* orthorhombic TiGeSi (Fdd2), (110) surface plane, thickness t = 8.5 Å: r²SCAN computed Eg 0.00 eV
* delafossite AgInO₂: HSE06@PBE computed Eg 1.52 eV [measured: optical gap = 2.1 eV (from a Tauc plot, at an unstated temperature, by diffuse reflectance, on a powder)]
* orthorhombic TlVO₃ (Pbcm): GGA-PBEsol computed Eg 2.76 eV
* thortveitite-type Mg₂As₂O₇: HSE06@PBE computed Eg 5.41 eV